Simulation summary

| crystal | symmetry | system | theory | remark | result | measured |
|---|---|---|---|---|---|---|
| GeSb2Se2Te2 | - | sheet, +1.2% biaxial strain in its plane | rev-vdW-DF2 | - | elastic strain energy 1.994 meV atom⁻¹; mean in-plane 2D stress (positive = tensile) 1.297 N/m | - |
| Sr₂ScMnO₅F | Pmmm, no. 47 | - | PBEsol | not the ground state | net magnetic moment μ 0.30 μB/atom | - |
| Sc2TaVO8 | I-4 | +1.5% biaxial strain in the (001) plane | r2SCAN | doubtful | reciprocal of the direction-averaged inverse hole effective mass 2.205 m₀; elastic strain energy 5.878 meV atom⁻¹ | - |
| fcc cobalt | - | - | LDA | - | mean density of states in a window of roughly ±0.2 eV centred on E_F 1.101 states/eV per atom; average band velocity magnitude at E_F 3.915 10⁵ m/s; electron spin polarization in an energy window around E_F -73.52 %; G_VRH 122.3 GPa; VRH Young's modulus 317.1 GPa; single-crystal elastic constant C11 358.8 GPa | Young's modulus = 199.7 GPa (β (fcc), 298 K), C11 = 225 GPa (298 K); Co (ε, hexagonal, P63/mmc): shear modulus = 76 GPa |
| AlBNSb | P-6m2, no. 187 | - | r²SCAN+D3(BJ)+SOC | - | lowest ω_opt(Γ) (< 0 if imaginary) -223.0 cm-1 | - |
| Au3Cu5Sb8 | P-3m1 | - | PBEsol | - | crystallographic density D_x 9.558 g/cc; avg. NN distance r_NN 2.661 angstrom; unit-cell parameter a 4.254 angstrom; cell parameter along the c axis 20.87 angstrom; ⟨d⟩ from the Sb site to its 6 NNs 2.783 angstrom | - |
| δ′-NbN | P63/mmc | started as NiAs type | r2SCAN | - | bulk modulus B_0 323 GPa | NbN (hexagonal epsilon, P63/mmc): bulk modulus = 373 GPa (ceramic, 300 K, ultrasonic measurements) |
| Zr₂N₂O | I4/mmm, no. 139 | - | PBE | doubtful | reciprocal of the direction-averaged inverse hole effective mass 0.676 m₀ | - |
| Na2PtO2 | Immm | +1.2% biaxial strain in the (001) plane | PBE | - | unit-cell parameter a 3.213 angstrom; lattice parameter b 4.698 angstrom; cell parameter along the c axis 9.504 angstrom; crystallographic density D_x 6.322 g/cc; avg. NN distance r_NN 2.195 angstrom; shortest bond length from O to its first coordination sphere 2.075 angstrom | Na2PtO2 (Immm): a = 3.119, b = 4.585, c = 9.588 Å (diffraction, on the paper's own axes) |
| chalcopyrite copper gallium selenide | - | - | PBE | - | unit-cell parameter a 5.688 angstrom; cell parameter along the c axis 11.29 angstrom; crystallographic density D_x 5.296 g/cc; avg. NN distance r_NN 2.446 angstrom; shortest bond length from Ga to its first coordination sphere 2.478 angstrom; longest Ga–neighbour distance in the first coordination sphere 2.478 angstrom | a = 5.618 Å, density = 5.57 g/cm³ (chalcopyrite, 298 K) |
| Al₃GaO₆ | R3, no. 146 | +2% biaxial strain in the (0001) plane, other dimensions held | PBEsol | - | electron effective mass m* 0.35 m₀ | - |
| Ta₃Ge₂Si₄ | C2, no. 5 | - | r2SCAN | - | mean density of states in a window of roughly ±0.2 eV centred on E_F 0.341 states/eV per atom | - |